DFT results

MACE-MPA-0 (machine-learned potential) predicts that trigonal ordered Ta0.5Nb0.5N [P3m1] (remark: without LO-TO splitting) has a highest-frequency Γ mode without LO–TO splitting of 480 cm^-1.

PET-OMat-S (machine-learned potential) predicts that β-silicon carbide (remark: without LO-TO splitting) has a highest-frequency Γ mode without LO–TO splitting of 778 cm^-1. Experimentally, it has a highest zone-centre phonon of 797.5 cm⁻¹ (3C (zinc blende), 292 K, FTIR reflectance).